the third transition state in the aqueous cleavage of the Si-H bond of Si(OH)2F-H by OH⁻ (3 further explicit waters, etchant at 1 mol/L, associative path; at this point: H transfer) was studied in B3LYP-D4/C-PCM, where its Si-H distance (bond to the leaving group) equals 3.386 Å and its magnitude of the imaginary frequency equals 922 cm-1.
Within ωB97M-V//PBE0-D3(BJ), the gas-phase reaction PPhCl2 → PCl2 + Ph (remark: not checked against measurements) is found to have a bond dissociation enthalpy at 298 K of 338.4 kJ/mol, a Gibbs energy of reaction at 298 K and 1 bar of 284 kJ/mol, a Gibbs energy of reaction at 500 K and 1 bar of 245 kJ/mol and a Gibbs energy of reaction at 700 K and 1 bar of 208 kJ/mol.
gaseous WH6 (name: tungsten hexahydride) was studied in binary-encounter-Bethe (BEB) theory on Hartree-Fock orbitals with an ωB97M-V threshold (remark: not checked against measurements; Hartree-Fock's electronic state may differ from DFT's), where its total electron-impact ionization cross section at 12 eV equals 0.262 Å², its total electron-impact ionization cross section at 15 eV equals 1.50 Å², its total electron-impact ionization cross section at 20 eV equals 3.75 Å², its total electron-impact ionization cross section at 30 eV equals 6.45 Å², its total electron-impact ionization cross section at 50 eV equals 8.10 Å² and its total electron-impact ionization cross section at 70 eV equals 8.24 Å².
The reaction Hf(NEtMe)4 → Hf(NEtMe)3* + NEtMe* (Hf(NEtMe)4 = tetrakis(ethylmethylamido)hafnium) on bare TiN(100) (1.16 nm² cell) was studied in optB88-vdW//r2SCAN+rVV10 (remark: r2SCAN+rVV10 missed its lab check on barriers; crowded by its periodic images), where its activation barrier (from the adsorbed state) equals 1.37 eV and its transition-state energy (relative to the separated reactants) equals -1.31 eV.
Within RPBE//rev-vdW-DF2, the reaction Ru(C6H6)(tmm)* → Ru(cyclo[CCHCHCHCHCH])(tmm)* + H* on Ru(0001) (tmm: trimethylenemethane) (remark: the reactant is unbound in this method, so this means little) is found to have an activation barrier from the adsorbed reactant of 0.75 eV.
Within ωB97X-D3(BJ), the gas-phase reaction IrF6 + N2H4 → Ir(NH2NH)F5 + HF is found to have a Ir-F distance (reacting bond in the first reactant) of 1.83 Å, a Ir-F Mayer bond order (reacting bond in the first reactant) of 0.96, a Hirshfeld charge on the Ir in the first reactant of 0.87 e, a H-N distance (reacting bond in the second reactant) of 1.02 Å and a H-N Mayer bond order (reacting bond in the second reactant) of 0.99.
Within PBEsol + Landauer transport, the Σ57 (445)[1-10] symmetric tilt grain boundary in CsCl-type RuAl (remark: the same calculation in r2SCAN missed its lab check on pure metals' clean boundaries) is found to have a specific resistance of 1.32 fΩ m², a mean electron reflection probability of 64.6 % and a Landauer conductance per area of 0.4907 ×10¹⁵ S/m².
Within RPBE//rev-vdW-DF2, cyclo[C(CH2)CHCHCHCH] on the Ni termination of δ-Ni2Si(100) (cell axes b < a < c) (remark: the same calculation in rev-vdW-DF2 missed its lab check on binding energies) is found to have a harmonic free energy of adsorption at 10 Pa (200 °C) of 0.03 eV, a harmonic free energy of adsorption at 10 Pa (300 °C) of 0.31 eV and a harmonic free energy of adsorption at 10 Pa (400 °C) of 0.59 eV.
Within scalar-relativistic Hartree-Fock, an isolated neutral Xe–La atom pair (lowest electronic state found, relative to the separate atoms) (remark: not checked against measurements) is found to have an interaction energy (0.35 Å apart) of 10774.0 eV, an interaction energy (0.4 Å apart) of 7444.1 eV, an interaction energy (0.45 Å apart) of 5323.6 eV, an interaction energy (0.5 Å apart) of 3847.5 eV, an interaction energy (0.6 Å apart) of 2120.9 eV and an interaction energy (0.7 Å apart) of 1301.0 eV.
Within optB88-vdW//rev-vdW-DF2, the surface reaction SiH3* → SiH2* + H* on the Si-terminated PtSi(011) surface (axes b < a < c) (remark: not checked against measurements) is found to have a reaction energy (each species adsorbed separately) of -0.21 eV.
wurtzite GaN with Sc on 41.7% of the cation sites, with the dopants filling adjacent basal planes in turn (stress-free, Ga28Sc20N48 cell, uniform polarization reversal through the layered hexagonal structure) was studied in DFT (PBEsol), where its spontaneous polarization (half the charge switched along c) equals 117.6 μC/cm².
Within ωB97M-V//ωB97X-D3(BJ), e + SO(OH)2 → O + S(OH)2+ + 2e (dissociative ionization, gas phase) (parent molecule: sulfurous acid) (remark: not checked against measurements) is found to have a thermochemical threshold energy at 0 K of 13.71 eV.
Within r2SCAN meta-GGA, TiPt8 [I4/mmm] is found to have a lattice constant a of 8.355 Å and a lattice constant c of 3.909 Å. In experiments on it, a = 8.312, c = 3.897 Å (diffraction).
S_As in CuAu-I ordered In0.5Ga0.5As (In and Ga in alternate (001) planes (the real alloy is mostly random), charge +1, atom: Ga with 3 As at 2.46 Å and 1 S at 2.52 Å, 2.5 Å from the defect) was studied in PBEsol ΔSCF on r2SCAN geometries (remark: such values missed their lab check, which had only other elements; one k-point can split like atoms by about 0.3 eV), where its core-level Ga 2p binding-energy shift (relative to the perfect crystal) equals 0.50 eV.
gaseous Si(vinyl)F2⁺ (singlet, cation of: difluoro(vinyl)silicon) was studied in ωB97X-D3(BJ), where its Si-C distance (center to ligand) equals 1.774 Å, its Si-F distance (center to ligand) equals 1.540 Å, its smallest C-Si-F angle equals 122 degrees, its largest C-Si-F angle equals 124 degrees and its F-Si-F angle equals 114 degrees.
Within LAK on r2SCAN geometries, germanium (space group Fd-3m) substitutionally doped with silicon to 2.0×10²⁰ atoms/cm³ (0.463 atomic percent) (periodic array of neutral dopants, at the undoped r2SCAN lattice, no spin-orbit coupling, conduction band edge taken at L) (remark: not checked against measurements) is found to have a shift of the valence band edge on doping (aligned at the host's cores) of -0.003 eV, a spectral weight kept by the valence band edge of 100 %, a share of the valence band edge on Si of 0.3 %, a shift of the conduction band edge on doping (aligned at the host's cores) of 0.001 eV, a spectral weight kept by the conduction band edge of 100 % and a share of the conduction band edge on Si of 0.4 %.
Within HSE06 on r2SCAN geometries, an In atom (neighbours O at 2.05, 2.08 and 2.10 Å; H at 2.24 Å; nearest metal In at 2.97 Å; 2.11 Å from the defect) at an O vacancy holding one H (charge 0; as H on metal; the missing O was bonded to 2 In and 2 Zn; nearest metals Zn at 1.9 Å, Zn at 2.1 Å, In at 2.1 Å, In at 2.3 Å and In at 3.7 Å) in amorphous In-Ga-Zn-O (In:Ga:Zn = 5:1:6) (remark: not checked against measurements; a learned potential made the glass; this method's Ga and In couplings were 30 to 70% too small in two measured radicals; the isotropic part lacks core polarization; this form is never the stable one in HSE06) is found to have an isotropic ¹¹⁵In hyperfine coupling of 1245 MHz, a principal ¹¹⁵In hyperfine value (smallest in size) of 1178 MHz, a principal ¹¹⁵In hyperfine value (middle in size) of 1183 MHz and a principal ¹¹⁵In hyperfine value (largest in size) of 1373 MHz.
gaseous RhH3 (name: rhodium trihydride) was studied in ωB97M-V without VV10//ωB97X-D3(BJ), where its dipole moment equals 2.73 D.
A top In atom (originally bonded to 5 O) carrying 2 SCH3 (the surface has 2 H on its O atoms) on In2O3 (bixbyite), (111) surface, no adsorbates (1.78 nm² cell) was studied in r2SCAN+rVV10 (remark: a state may be metastable), where its Bader charge of the In atom equals 1.80 e, its total Bader charge of the ligands equals -0.88 e, its outward displacement of the In atom equals 0.13 Å, its length of the In atom's shortest bond to the surface equals 2.06 Å and its number of the In atom's remaining bonds to the surface equals 4.
Within B3LYP-D4/C-PCM with no outer waters, aqueous-phase [Au(C3H4N2)(OH)(H2O)2]2+ (square planar, singlet, ligand bound by 1 ring N, protonated at ring N; ligand, in any protonation state: imidazole) is found to have a O-H bond length of the most positive H of 0.978 Å, a zero-point energy of 365.9 kJ/mol and a coordination number of Au of 4.
rs-AlN with 12.5% Ge and 4.17% charge-compensating vacancies on the cation sites (stress-free, one quasi-random Al40Ge6N48 cell) was studied in HSE06 on r2SCAN+rVV10 geometries (remark: this method missed its lab check), where its calculated band gap (counting any defect levels) equals 3.99 eV.
the H3PO4-assisted Si(NH2)F2-NH2 + H2O reaction (aqueous Si–N cleavage, silicon nitride cluster model) (3 further explicit waters, etchant at 1 mol/L, associative path) was studied in r2SCAN-D4/SMD//B3LYP-D4 (remark: this method missed its lab check; ωB97M-V's Si-N barriers are far below those from measured etch rates), where its Gibbs energy barrier at 25 °C (largest rise from the reactants or any minimum reached first) equals 62.3 kJ/mol and its log10 of the Eyring rate per bond in s⁻¹ (25 °C, 1 mol/L of etchant) equals 1.9.
Within r2SCAN meta-GGA, monoclinic HfO2 [P21/c] (baddeleyite structure, axes a < b < c, β = 100°, in tension along [100], other stresses relaxed) is found to have a volume change (at 1% tensile strain) of 0.5 %, a volume change (at 2.5% tensile strain) of 1.2 %, a volume change (at 5% tensile strain) of 2.4 %, a volume change (at 7.5% tensile strain) of 3.5 %, a volume change (at 8.8% tensile strain) of 4.0 % and a volume change (at 10% tensile strain) of 4.6 %.
An In atom (bonded to 6 O; 2.68 Å from the defect) at interstitial H (charge +1; as a hydroxyl; nearest metals Zn at 2.3 Å, Zn at 2.4 Å, Zn at 2.5 Å, In at 2.5 Å and In at 2.7 Å) in amorphous InGaZnO4 was studied in r2SCAN meta-GGA (remark: not checked against measurements; a learned potential made the glass; without the cell's charged background, about 0.2 eV higher per unit of positive charge; with the core hole its sign may differ), where its initial-state In 1s binding-energy shift (relative to its element's mean in the defect-free film) equals -0.02 eV and its initial-state In 1s binding-energy shift (relative to the same atom without the defect) equals 0.00 eV.
the C in-diffusion saddle point for the mixed Co–Si termination of CoSi(100) (1.3 C atoms/nm², between its most stable site on the surface and that up to 2.15 Å deep) was studied in rev-vdW-DF2, where its vibrational frequency of C in the fixed host (lower of two modes across the path) equals 548 cm⁻¹ and its vibrational frequency of C in the fixed host (higher of two modes across the path) equals 658 cm⁻¹.
Within HSE06 on r2SCAN geometries, one extra Co atom in 7% F fluorosilicate glass (SiOF) (charge +2, Fermi level at mid-gap, mean over cells' lowest sites) (remark: not checked against measurements; the glass is a bond-switching model) is found to have a solution energy (against a free Co atom) of -0.76 eV.
Within B3LYP-D4/C-PCM with 12 explicit outer waters, aqueous-phase [Au(C2H3N3)(OH)(H2O)2]2+ (square planar, singlet, ligand bound by 1 ring N, protonated at ring N; ligand, in any protonation state: 1,2,4-triazole) is found to have a mean bond length from Au to the ligand's ring N of 2.009 Å, a mean bond length from Au to hydroxide of 1.956 Å, a mean bond length from Au to water of 2.029 Å, a number of hydrogen bonds donated to the outer waters of 6 and a number of hydrogen bonds accepted from the outer waters of 2.
Within harmonic transition-state theory on r2SCAN+rVV10//rev-vdW-DF2, the reaction CH3C(O)2CC(CH2)O* → CH3C(O)O* + CH2C(C)O* on Rh(211) (remark: the same calculation in rev-vdW-DF2 missed its lab check on barriers; the slab's lower magnetic state isn't used) is found to have a log10 of the forward rate constant in s⁻¹ (200 °C) of 7.4, a log10 of the forward rate constant in s⁻¹ (300 °C) of 8.5, a log10 of the forward rate constant in s⁻¹ (400 °C) of 9.2 and a log10 of the backward rate constant in s⁻¹ (300 °C, per site at unit coverages) of -5.9.
Within RPBE, H at the Σ11 (113)[1-10] symmetric tilt grain boundary in bcc Mo (one solute atom per 0.99 nm²) (remark: the same calculation in r2SCAN missed its lab check) is found to have a segregation energy from an interstitial site in bulk Mo (negative if bound) (most stable site) of -0.87 eV.
Within r2SCAN-D4/SMD//B3LYP-D4, aqueous Si-N bond rupture in the Si(OSiH3)2(OH)-NHSiH3 cluster model of Si oxynitride with HF as the etching species (3 further explicit waters, etchant at 1 mol/L, associative path) (remark: this method missed its lab check; the change with temperature is unreliable; ωB97M-V's Si-N barriers are far below those from measured etch rates) is found to have a log10 of the Eyring rate per bond in s⁻¹ (80 °C, 1 mol/L of etchant) of 4.1.
Within CCSD(T)//ωB97X-D3(BJ), gaseous MgHEt (name: ethylhydridomagnesium) (remark: not checked against measurements; the ion is at best metastable) is found to have an adiabatic electron affinity of 0.12 eV and an anion vertical detachment energy of 0.54 eV.
The reaction O-H* + HfCl4 → O-HfCl3* + HCl at a full inhibitor layer of (dimethylamino)trimethylsilane (bound by SiMe3(NMe2) + H* → SiC3H9* + C2H7N; 2.7 per nm²) on amorphous WO3 with 4.1 OH per nm² (a model of tungsten's native oxide) (1.46 nm² cell) was studied in ωB97M-V//r2SCAN+rVV10 (remark: not checked against measurements; one patch of a glass that a learned potential made), where its reaction energy (from the separated reactants to the separated products) equals 0.81 eV.